crystal; space group; method; bulk modulus [GPa]; observed
Gd4IrTe3; P2_1/m; r2SCAN+rVV10; 54; -
Al4Si3O12; P-1; r2SCAN meta-GGA; 189; -
Lu15In4NbN20; R3m; r2SCAN meta-GGA; 193; -
AlVO3; R3c; r2SCAN meta-GGA; 235; -
Cu5O5N; P-1; r2SCAN+U+rVV10; 64; -
β-HfNBr; R-3m; r2SCAN meta-GGA; 40; -
tau-boride Ni21Sn2B6; -; r2SCAN meta-GGA; 236; -
LiAgCu2I4; I-42m; r2SCAN meta-GGA; 29; -
Ba3ScTi2O9; Cmcm; r2SCAN+U; 129; -
Ca2NiSi3; P6/mmm; r2SCAN meta-GGA; 76; -
Ba2Sr4AlSiO9F; I-4; r2SCAN meta-GGA; 96; -
YAg; Pm-3m; r2SCAN meta-GGA; 73; bulk modulus 70.1 GPa (single crystal, from measured single-crystal elastic constants)
Sr4In; Pbcm; r2SCAN meta-GGA; 14; -
UHf3C4; Cmmm; r2SCAN meta-GGA; 230; -
CsAgZn12Al2; Amm2; r2SCAN+rVV10; 55; -
VO(AsO4); P2_1/c; r2SCAN+rVV10; 35; -
AuThN; P4/nmm; r2SCAN meta-GGA; 95; -
La3Y2Hf5N10; R3m; r2SCAN meta-GGA; 197; -
ScVC; C2/m; r2SCAN meta-GGA; 105; -
SnSe4; I-42d; r2SCAN+rVV10; 17; -
AcNiC2; Pmc2_1; r2SCAN meta-GGA; 127; -
V2WRu; Fm-3m; GGA-PBEsol; 273; -
Pt5Cd2AlSi7; Cmm2; r2SCAN meta-GGA; 146; -
RbSbO3; R-3; r2SCAN+rVV10; 76; -